Compound	Symmetry	Functional	Remark	Result	observed
CrSnF4	I4/mcm	r2SCAN+U	-	density 4.64 g/cm³; energy above competing phases 131 meV/atom	-
rhombohedral AuNaBr₂	R3̄m	DFT (PBE)	-	shear modulus 2.7 GPa; Young's modulus 8 GPa	-
tetragonal Pt₂ThSi₂	P4/nmm	r2SCAN meta-GGA	-	shear modulus 72 GPa; Young's modulus 192 GPa	-
Li2V(PO4)F2	P1	r2SCAN+U	the magnetic order is undecided	largest atomic moment 1.54 μB; magnetisation 0.24 T; lead of parallel spins over the best other order 0.0 meV per magnetic atom	-
tetragonal Mg₂YSi₂	P4₂/mnm	r2SCAN meta-GGA	-	energy of formation -0.37 eV per atom	-
orthorhombic Ta₂MgC₃	Immm	r2SCAN meta-GGA	-	net moment 0.00 μB per atom	-
tetragonal AuPSe₄	P4₂/mcm	r2SCAN+rVV10	-	density 4.63 g/cm³; energy above competing phases 50 meV/atom; cohesive energy 3.05 eV/atom	-
cubic Sn₄Ag₄Hf₃	P4̄3m	r2SCAN meta-GGA	-	calculated band gap 0.00 eV	-
hexagonal Cr₃Ti₃BP₂	P6̄2m	r2SCAN meta-GGA	-	energy of formation -0.82 eV per atom	-
orthorhombic SnAlInCl₆	Pna2₁	r2SCAN meta-GGA	-	net moment 0.00 μB per atom	-
monoclinic dilithium tetrafluoroberyllate	Cm	r2SCAN meta-GGA	-	energy of formation -3.29 eV per atom	Li2BeF4 (R-3): formation enthalpy -2274 kJ/mol (298 K)
GdIrGe	Pnma	r2SCAN meta-GGA	-	volume 19.0 Å³ per atom	-
tetragonal Ni₆TiHf	P4/mmm	r2SCAN meta-GGA	-	density 10.00 g/cm³; energy above competing phases 32 meV/atom; cohesive energy 5.32 eV/atom; states at Fermi level 0.19 per eV per atom	-
hexagonal yttrium trichloride	P6₃/m	r2SCAN+rVV10	-	energy of formation -2.70 eV per atom	YCl3 (C2/m): formation enthalpy -1018 kJ/mol (298.15 K, solution calorimetry in hydrochloric acid)
monoclinic FeSr₂SbO₆	C2/m	r2SCAN meta-GGA	-	net moment 0.00 μB per atom	-
tetragonal thorium oxide selenide	P4/nmm	r2SCAN+rVV10	-	density 9.52 g/cm³; energy above competing phases -109 meV/atom; cohesive energy 7.24 eV/atom	density 9.61 g/cm³ (PbFCl type, directly measured density)